First-principles data

- wurtzite-stannite Cu2CdGeS4 [Pmn21], -1.6% uniaxial strain along [001]: HSE06 a 7.774 Å, cell parameter along the b axis 6.612 Å, lattice constant c 6.216 Å, density 4.577 g/cm³, mean nearest-neighbour distance 2.286 Å, shortest bond length from S to its first coordination sphere 2.226 Å [measured: Cu2CdGeS4 (Pmn21): a = 7.692, b = 6.555, c = 6.299 Å (diffraction, on the paper's own axes); unstrained Cu2CdGeS4 (wurtz-stannite, Pmn21): density = 4.595 g/cm³ (300 K, X-ray)]
- Mn₂Fe₃Ni₂ [No. 107], (110)-plane biaxial strain: -2%: PBEsol (remark: doubtful) a 2.431 Å, lattice constant c 24.11 Å, density 9.208 g/cm³, mean nearest-neighbour distance 2.398 Å, shortest bond length from Ni to its first coordination sphere 2.420 Å, distance from nickel to the furthest atom in its first coordination sphere 2.485 Å
- cadmium gallate [No. 111]: HSE06 a 4.356 Å, lattice constant c 5.249 Å, density 5.265 g/cm³, mean nearest-neighbour distance 1.905 Å [measured: CdGa2O4 (spinel, Fd-3m): density = 6.62 g/cm³ (X-ray density)]
- Ca₂LaIn₉ [No. 139]: PBEsol a 6.612 Å, lattice constant c 27.77 Å, density 6.853 g/cm³, mean nearest-neighbour distance 3.270 Å
- ordered In₀.₁₂₅Ga₀.₃₇₅Al₀.₅N [No. 156], at 12 gigapascals: HSE06 a 3.122 Å, lattice constant c 20.36 Å, density 5.255 g/cm³, mean nearest-neighbour distance 1.882 Å, shortest bond length from N to its first coordination sphere 1.835 Å, distance from nitrogen to the furthest atom in its first coordination sphere 2.026 Å
- ordered Cd₀.₄Zn₀.₆Se₀.₆Te₀.₄ [No. 160]: HSE06 a 4.270 Å, lattice constant c 52.74 Å, density 5.463 g/cm³, mean nearest-neighbour distance 2.581 Å, shortest bond length from Se to its first coordination sphere 2.463 Å, distance from selenium to the furthest atom in its first coordination sphere 2.659 Å
- SnGe₅Se₅Te [No. 10], at 3 gigapascals: r2SCAN a 6.929 Å, cell parameter along the b axis 4.007 Å, lattice constant c 9.804 Å, density 6.126 g/cm³, mean nearest-neighbour distance 2.786 Å
- ordered Hf₀.₇₅Ti₀.₂₅TaSi [No. 38], uniaxially strained by -1% along [010]: r2SCAN a 5.385 Å, cell parameter along the b axis 5.330 Å, lattice constant c 14.48 Å, density 11.34 g/cm³, mean nearest-neighbour distance 2.692 Å, shortest bond length from Hf to its first coordination sphere 2.698 Å
- Ti2Co3NiSiGe3 [P1], +1% uniaxial strain along [100]: r2SCAN a 5.231 Å, cell parameter along the b axis 5.176 Å, lattice constant c 5.629 Å, density 7.100 g/cm³, mean nearest-neighbour distance 2.342 Å, shortest bond length from Ti to its first coordination sphere 2.787 Å
- AgAu₅Sn₄Sb₄ [No. 2], at 4 gigapascals: r2SCAN a 6.709 Å, cell parameter along the b axis 6.703 Å, lattice constant c 8.375 Å, density 10.46 g/cm³, mean nearest-neighbour distance 2.717 Å, shortest bond length from Sb to its first coordination sphere 2.681 Å
- orthorhombic perovskite strontium zirconate [No. 62], (100)-plane biaxial strain: +1%: HSE06 a 5.784 Å, cell parameter along the b axis 8.273 Å, lattice constant c 5.837 Å, density 5.395 g/cm³, mean nearest-neighbour distance 2.190 Å, shortest bond length from Sr to its first coordination sphere 2.550 Å [measured: SrZrO3 (Pnma): a = 5.811, b = 8.196, c = 5.791 Å (diffraction, on the paper's own axes); unstrained SrZrO3 (perovskite, Pnma): density = 5.458 g/cm³ (from unit-cell volume)]
- Mn₂CoAl₂B₂ [No. 65]: PBEsol a 2.857 Å, cell parameter along the b axis 16.69 Å, lattice constant c 2.825 Å, density 6.025 g/cm³, mean nearest-neighbour distance 2.104 Å
- KRuO₃ [No. 148]: r2SCAN a 5.373 Å, lattice constant c 17.25 Å, density 4.347 g/cm³, mean nearest-neighbour distance 2.087 Å
- Sc₃P₂Bi [No. 194], uniaxially strained by -4.5% along [0001]: r2SCAN a 3.892 Å, lattice constant c 19.18 Å, density 5.357 g/cm³, mean nearest-neighbour distance 2.693 Å, shortest bond length from Sc to its first coordination sphere 2.620 Å, distance from scandium to the furthest atom in its first coordination sphere 2.690 Å
- Sc2Ni2Zn [Immm], at 2 GPa: r2SCAN a 4.060 Å, cell parameter along the b axis 5.123 Å, lattice constant c 7.421 Å, density 5.867 g/cm³, mean nearest-neighbour distance 2.467 Å, shortest bond length from Ni to its first coordination sphere 2.337 Å
- Mn₂Ga₂S₅ [No. 164], magnetic ordering: ferromagnetic: r2SCAN+rVV10 a 3.681 Å, lattice constant c 15.26 Å, density 3.798 g/cm³, mean nearest-neighbour distance 2.344 Å [measured: Mn2Ga2S5 (P-3m1): a = 3.72 Å (295 K, powder XRD); Mn2Ga2S5 (trigonal, P-3m1): density = 3.73 g/cm³]
- Ta₂Nb₃Au [No. 65]: r2SCAN a 4.655 Å, cell parameter along the b axis 13.49 Å, lattice constant c 3.399 Å, density 13.03 g/cm³, mean nearest-neighbour distance 2.808 Å
- Zr₂TiPtS₈ [No. 10], uniaxially strained by +2.4% along [010]: HSE06+D3 a 6.115 Å, cell parameter along the b axis 3.646 Å, lattice constant c 11.58 Å, density 4.387 g/cm³, mean nearest-neighbour distance 2.471 Å, shortest bond length from Ti to its first coordination sphere 2.452 Å
- Sc₄PSeS₂ [No. 10], (100)-plane biaxial strain: +1%: r2SCAN a 6.437 Å, cell parameter along the b axis 3.779 Å, lattice constant c 6.619 Å, density 3.876 g/cm³, mean nearest-neighbour distance 2.625 Å, shortest bond length from Se to its first coordination sphere 2.743 Å
- YScGa₆ [No. 123]: r2SCAN a 4.164 Å, lattice constant c 8.316 Å, density 6.359 g/cm³, mean nearest-neighbour distance 2.900 Å
- D0a NbPt₃, (001)-plane biaxial strain: -0.5%: r2SCAN a 4.567 Å, cell parameter along the b axis 5.544 Å, lattice constant c 4.921 Å, density 18.07 g/cm³, mean nearest-neighbour distance 2.768 Å, shortest bond length from Pt to its first coordination sphere 2.766 Å [measured: NbPt3 (Pmmn): a = 4.564, b = 5.534 Å (cell quoted from ICSD 645212, on the paper's own axes)]
- IrPtNi₂Al₄ [No. 107], uniaxially strained by -1.5% along [110]: r2SCAN a 4.045 Å, lattice constant c 12.67 Å, density 9.815 g/cm³, mean nearest-neighbour distance 2.534 Å, shortest bond length from Ir to its first coordination sphere 2.532 Å, distance from iridium to the furthest atom in its first coordination sphere 3.186 Å
- IrPtRh₄Ni₂Al₈ [No. 44], uniaxially strained by -3% along [001]: r2SCAN a 6.183 Å, cell parameter along the b axis 8.231 Å, lattice constant c 8.247 Å, density 8.959 g/cm³, mean nearest-neighbour distance 2.548 Å, shortest bond length from Ir to its first coordination sphere 2.530 Å
- ordered MgAl₁.₅Ga₀.₅Te₄ [No. 5]: r2SCAN a 8.816 Å, cell parameter along the b axis 11.83 Å, lattice constant c 8.820 Å, density 4.405 g/cm³, mean nearest-neighbour distance 2.659 Å, conventional-cell β 90.00 °
- Ga₅Al₂P₃Sb₄ [No. 160]: r2SCAN a 4.142 Å, lattice constant c 71.06 Å, density 4.636 g/cm³, mean nearest-neighbour distance 2.479 Å, shortest bond length from Sb to its first coordination sphere 2.583 Å, distance from antimony to the furthest atom in its first coordination sphere 2.656 Å
- HfTi₃CrC₅ [No. 160]: r2SCAN a 3.079 Å, lattice constant c 37.38 Å, density 7.048 g/cm³, mean nearest-neighbour distance 2.155 Å
- Cs₃RhF₆ [No. 12], uniaxially strained by -2% along [010]: r2SCAN a 11.40 Å, cell parameter along the b axis 6.394 Å, lattice constant c 6.983 Å, density 4.824 g/cm³, mean nearest-neighbour distance 2.277 Å, shortest bond length from Rh to its first coordination sphere 1.992 Å
- SnGe₂SeTe₂ [No. 164], (11-20)-plane biaxial strain: +1%: r2SCAN a 4.252 Å, lattice constant c 10.50 Å, density 6.090 g/cm³, mean nearest-neighbour distance 2.956 Å, shortest bond length from Te to its first coordination sphere 2.992 Å, distance from tellurium to the furthest atom in its first coordination sphere 3.168 Å
- FeCo5Al4 [P4/mmm]: PBEsol a 2.821 Å, lattice constant c 14.11 Å, density 6.781 g/cm³, mean nearest-neighbour distance 2.435 Å, shortest bond length from Al to its first coordination sphere 2.445 Å, distance from aluminum to the furthest atom in its first coordination sphere 2.466 Å
- C₁₂H₁₆Cl₂AuN₄O₂ [No. 2]: r2SCAN+D3(BJ) a 3.795 Å, cell parameter along the b axis 7.922 Å, lattice constant c 12.42 Å, density 2.322 g/cm³, mean nearest-neighbour distance 1.243 Å, shortest bond length from Cl to its first coordination sphere 2.520 Å
- Ca2Co2CuO5 [Amm2], +2% biaxial strain in the (001) plane: r2SCAN a 3.268 Å, cell parameter along the b axis 3.900 Å
- post-perovskite MgGeO3 [Cmcm]: r2SCAN a 2.810 Å, cell parameter along the b axis 9.335 Å, lattice constant c 6.931 Å, density 5.294 g/cm³, mean nearest-neighbour distance 1.930 Å, shortest bond length from Ge to its first coordination sphere 1.901 Å [measured: MgGeO3 (ilmenite, R-3): density = 4.97 g/cm³]